Computed values

PET-MAD-S 1.6 (machine-learned potential) gives SrCaF4 (space group Imma) a mean atomic volume of 14.9 Å^3/atom.
DFT-PBE predicts that monoclinic MgZnSi2N4 (space group P21, No. 4) (-4.5% uniaxial strain along [001]) has a mean atomic volume of 10.5 Å^3/atom.
PET-OMat-S (machine-learned potential) predicts that orthorhombic HfPtSi2 (space group Pmn21, No. 31) (-1.5% biaxial strain in the (100) plane) has a mean atomic volume of 15.5 Å^3/atom.
Experimentally, TiH2 (Fm-3m) at ambient pressure has a volume of 7.42 Å³/atom (diffraction). BLYP gives δ-titanium hydride (space group Fm-3m, No. 225) (at 3 GPa) a mean atomic volume of 7.3 Å^3/atom.
Experiment gives ReO3 (Pm-3m) a volume of 13.02 Å³/atom (diffraction). LAK gives cubic ReO3 (space group Pm-3m) a mean atomic volume of 13.5 Å^3/atom.
GFN1-xTB (tight binding) predicts that SnSi7 (space group Pm) (+1% biaxial strain in the (001) plane) has a mean atomic volume of 23.3 Å^3/atom.
DFT-PBEsol gives Ga3InN4 (space group P3m1) a mean atomic volume of 12.4 Å^3/atom.
As measured, As (R-3m) has a volume of 21.30 Å³/atom (4 K, diffraction). DFT-PBE predicts that simple cubic arsenic has a mean atomic volume of 20.4 Å^3/atom.
PET-OMAD-S (machine-learned potential) gives orthorhombic Pb4SSe3 (space group Pmm2, No. 25) a mean atomic volume of 27.8 Å^3/atom.
MS2 gives orthorhombic GaAlNSb (space group Pmm2, No. 25) a mean atomic volume of 18.2 Å^3/atom.
DFT-PBEsol gives rhombohedral MgCdZn2O4 (space group R3m, No. 160) (+1.5% biaxial strain in the (11-20) plane) a mean atomic volume of 13.0 Å^3/atom.
Experiment gives unstrained PbTiO3 (I4/m) a volume of 14.65 Å³/atom (293 K, diffraction). DFT-PBE gives pre-perovskite PbTiO3 (space group I4/m) (-1% uniaxial strain along [110]) a mean atomic volume of 15.2 Å^3/atom.
DFT-PBE gives trigonal YGaAl2N4 (space group P3m1, No. 156) a mean atomic volume of 12.7 Å^3/atom.
PBE+D3(BJ) predicts that TaBiI (space group P3m1) has a mean atomic volume of 26.5 Å^3/atom.
WC predicts that trigonal Rb3BrI2 (space group P-3m1, No. 164) has a mean atomic volume of 46.1 Å^3/atom.
DFT-PBE gives trigonal Sn7Si5 (space group P3m1, No. 156) a mean atomic volume of 29.7 Å^3/atom.